Calculated properties

- ordered CdS$_{0.2}$Te$_{0.8}$ (Imm2): SCAN theoretical band gap 0.76 eV
- CoC2N2S2 (C2/m), at 2 GPa: PBEsol+DMFT theoretical band gap 2.36 eV [observed: CoC2N2S2 (C2/m) at ambient pressure: band gap 3.2 eV (powder, diffuse reflectance)]
- Al$_{3}$BAs$_{4}$ (R3m): r²SCAN+rVV10 theoretical band gap 0.66 eV
- CaWS$_{4}$ (I4$_{1}$/a): r²SCAN+SOC theoretical band gap 1.16 eV
- GaAl$_{2}$N$_{3}$ (Immm), (010) plane strained biaxially by +1.5%, remaining dimensions unchanged: vdW-DF3-opt1 theoretical band gap 2.35 eV [observed: GaAl2N3 (alloy, P63mc): band gap 4.87 eV (film, optical transmittance and reflectance)]
- Pb5Hg2S6Se (Imm2), on the lattice of Cd5Hg2S6Se: HSE06 theoretical band gap 0.51 eV
- ordered In$_{0.2}$Al$_{0.8}$P (I$\bar{4}$): HSE06 theoretical band gap 2.38 eV
- YLu$_{5}$WO$_{12}$ (P1): HSE12+SOC theoretical band gap 4.75 eV
- GaPbIO$_{6}$ (P312), (0001) plane strained biaxially by +1%, remaining dimensions unchanged: evGW0@r²SCAN theoretical band gap 4.21 eV
- ordered Sc$_{0.25}$In$_{0.25}$Al$_{0.5}$N (C2/m), (100) plane strained biaxially by +1.6%, remaining dimensions unchanged: mTASK theoretical band gap 2.94 eV
- CoNiCu$_{4}$ (P2/m): HISS (remark: doubtful: the cell isn't fully relaxed) theoretical band gap 0.00 eV
- HfGe$_{2}$N$_{4}$ (I$\bar{4}$2d): MS-PBEl theoretical band gap 2.72 eV